Simulation summary

Within DFT-r2SCAN, Na3Co2FeO6 in C2/m is found to have a theoretical min. direct gap of 1.55 eV. Within DFT-r2SCAN, orthorhombic EuB2O3F2 in Pmn21 is found to have a theoretical min. direct gap of 1.75 eV. Within PBE0, double perovskite K2LiInF6 is found to have a theoretical min. direct gap of 8.58 eV, a mass per unit volume of 3.67 g/cm3 and an energy above the convex hull of competing phases of 3 meV/atom. CaMn2SnS6 in C2/m was studied in DFT-r2SCAN, where its theoretical min. direct gap equals 0.14 eV. monoclinic Sr2CaWO6 in C2/m was studied in DFT-HSE06, where its theoretical min. direct gap equals 4.58 eV. As measured, Sr2CaWO6 (P21/c) has an optical gap of 3.6 eV (at room temperature, from the onset of optical absorption). triclinic Pb7Th3Si6O25 in P1 was studied in DFT-HSE06, where its theoretical min. direct gap equals 4.27 eV. K2CuNbSe4 in Fddd was studied in r²SCAN+rVV10, where its theoretical min. direct gap equals 2.03 eV. Within DFT-HSE06, rhombohedral KCd4Sb3 in R-3m is found to have a theoretical min. direct gap of 0.06 eV.